Computed values

SrTiO3 in P4mm by DFT-PBE → average volume per atom 12 Å³/atom; vs experiment: SrTiO3 (Pm-3m): volume 11.85 Å³/atom (diffraction)
MgSn2I3Br3 in P-31m, 2 + 2 superlattice by PET-OMat-S+D3(BJ) (machine-learned potential) → formation energy per atom -1.1 eV/atom